{"compound": "Sc2MgS4", "space_group": "Fd-3m", "experiment": "volume 21.43 Å³/atom (diffraction)", "method": "PBEsol", "volume [Å³ per atom]": 21}
{"compound": "Ni16Fe6CoMn", "space_group": "Cmmm", "method": "HSE06", "volume [Å³ per atom]": 11}
{"compound": "MnNaRb2H6", "space_group": "P-3m1", "method": "MACE-MPA-0+D3(BJ) (machine-learned potential)", "volume [Å³ per atom]": 16}
{"compound": "Sc3PtGa5", "space_group": "P-62m", "method": "PBEsol", "volume [Å³ per atom]": 17}
{"compound": "AlGa3InP5", "space_group": "Imm2", "method": "r2SCAN", "volume [Å³ per atom]": 21}
{"compound": "Be4RbAs3", "space_group": "C2/m", "method": "PBEsol", "volume [Å³ per atom]": 18}
{"compound": "W3CrTa4N4", "space_group": "I4mm", "method": "PBEsol", "volume [Å³ per atom]": 12}
{"compound": "MgPSe3", "space_group": "R-3", "experiment": "volume 23.91 Å³/atom (diffraction)", "method": "HSE06+D3", "volume [Å³ per atom]": 24}
{"compound": "In8Y2LaCa", "space_group": "R3m", "method": "r2SCAN", "volume [Å³ per atom]": 26}
{"compound": "Bi2Sn3PdSr3", "space_group": "P-62m", "method": "PBEsol", "volume [Å³ per atom]": 29}
{"compound": "OsWMoTe4", "space_group": "P-1", "method": "r2SCAN", "volume [Å³ per atom]": 26}
{"compound": "RhCa2F8", "space_group": "C2/m", "method": "PBEsol", "volume [Å³ per atom]": 13}
{"compound": "SnAgSiGeTe4", "space_group": "P2/m", "method": "SevenNet-l3i5 (machine-learned potential)", "volume [Å³ per atom]": 27}
{"compound": "Ta2W", "space_group": "I4/mmm", "method": "r2SCAN", "volume [Å³ per atom]": 17}
{"compound": "Ca2Sr2CdO5", "space_group": "Cm", "method": "SevenNet-l3i5 (machine-learned potential)", "volume [Å³ per atom]": 15}
{"compound": "GaNi3Y4", "space_group": "Pmm2", "method": "PET-OMat-S (machine-learned potential)", "volume [Å³ per atom]": 21}